{"compound": "Li2GeO3", "space_group": "Cmc21", "system": "substitutional Nd impurity at the Li site, optimal growth conditions for forming the defect", "method": "r2SCAN with HSE06 band edges", "remark": "further charges may be stable", "formation energy with Fermi level at valence band top (charge +2) [eV]": -4.30, "formation energy with Fermi level at valence band top (charge +1) [eV]": 0.11, "formation energy with Fermi level at valence band top (charge 0) [eV]": 3.42}
{"compound": "CaBi2O4", "space_group": "C2/m", "system": "Sn on Bi's site", "method": "r2SCAN with HSE06 band edges", "unpaired electrons (charge +1)": 0.00, "unpaired electrons (charge 0)": 1, "unpaired electrons (charge -1)": 0.00}
{"compound": "Ce2NI3", "space_group": "C2/m", "method": "r2SCAN+rVV10", "layer thickness between outermost nuclei [Å]": 6.47, "layer spacing in the crystal [Å]": 8.91, "shortest contact between layers [Å]": 3.97}
{"compound": "BaBi0.5Zr0.5O3", "space_group": "Pm-3m", "system": "disordered solid solution", "method": "DFT-r2SCAN", "volume [Å³/atom]": 15.7}
{"compound": "Bi4O7", "space_group": "P-1", "system": "C on O's site, site 2i at 0.11 0.91 0.77", "method": "r2SCAN with HSE06 band edges", "remark": "further charges may be stable", "unpaired electrons (charge +2)": 0.00, "unpaired electrons (charge +1)": 1, "unpaired electrons (charge 0)": 0.00}
{"compound": "Ba3Cr2O8", "space_group": "C2", "system": "neutral O-site vacancy, O-rich growth conditions, 4c site at fractional coordinates (0.17, 0.45, 0.01)", "method": "r2SCAN+U", "formation energy [eV]": 4.03}
{"compound": "beta-InSe", "space_group": "P63/mmc", "system": "substitutional Sb impurity at the Se site", "method": "r2SCAN+rVV10 with HSE06 band edges", "emission width at 300 K (electron capture at charge 0) [eV]": 0.26}
{"compound": "PbAs2O6", "space_group": "P-31m", "system": "Tl on Pb's site, in the growth that favours it most", "method": "r2SCAN with HSE06 band edges", "formation energy with Fermi level in mid gap [eV]": 0.19}
{"compound": "BiMn7O12", "space_group": "Cm", "system": "(110) surface, ending in 2 O over O", "method": "DFT-r2SCAN", "work function [eV]": 5.00}
{"compound": "Cu6NbVTe8", "space_group": "P-42m", "system": "Si on V's site, in the growth that favours it most", "method": "r2SCAN+rVV10 with HSE06 band edges", "remark": "further charges may be stable", "formation energy with Fermi level in mid gap [eV]": 0.96}
{"compound": "HgPbP14", "space_group": "Pnma", "system": "substitutional Si impurity at the P site, on the 4c site with fractional coordinates (0.09, 0.25, 0.39)", "method": "r2SCAN with HSE06 band edges", "remark": "further charges may be stable", "zero phonon line (electron capture at charge 0) [eV]": 1.22, "relaxation energy (electron capture at charge 0) [eV]": 0.28, "mean phonon energy (electron capture at charge 0) [meV]": 22, "lower bound on the Huang Rhys factor (electron capture at charge 0)": 12.8, "classical barrier to nonradiative capture (electron capture at charge 0) [eV]": 0.81, "emission peak if radiative (electron capture at charge 0) [eV]": 0.95}
{"compound": "CaNb2O4", "space_group": "Pbcm", "system": "Ca migration by the vacancy mechanism, charge: 2, path: the easiest", "method": "r2SCAN on a learned potential's paths", "migration barrier [eV]": 0.71}
{"compound": "K2Ge(IO3)6", "space_group": "R-3", "system": "H interstitial defect, in equilibrium with the host's decomposition products", "method": "r2SCAN with HSE06 band edges", "formation energy with Fermi level in mid gap [eV]": 1.01}
{"compound": "(101) SrMgSn surface", "space_group": "Pnma", "system": "terminated by SrSn over Sr", "method": "DFT-r2SCAN", "surface energy [J/m2]": 0.67}
{"compound": "TlLuTe2", "space_group": "R-3m", "system": "substitutional Zr impurity at the Lu site", "method": "r2SCAN+rVV10 with HSE06 band edges", "unpaired electrons (charge +1)": 0.00, "unpaired electrons (charge 0)": 1, "unpaired electrons (charge -1)": 2}
{"compound": "Zn3O(SO4)2", "space_group": "Cmcm", "observed": "Zn3O(SO4)2 (P21/m): volume = 12.29 Å³/atom (diffraction)", "method": "DFT-r2SCAN", "volume [Å³/atom]": 12.4}